Computed values

A15 Nb3Si [Pm-3n], 6 GPa
functional: r2SCAN
lattice constant a: 5.044 Å
density: 7.939 g/cm³
mean distance to the nearest neighbour: 2.596 Å
shortest distance from Nb to its first shell of neighbours: 2.522 Å
longest distance from Nb to its first shell of neighbours: 3.089 Å
change in volume: -2.971 %
experiment: Nb3Si (Ni3P type) at ambient pressure: density 7.3 g/cm³; Nb3Si (Pm-3n) at ambient pressure: a = 5.091 Å (X-ray diffraction)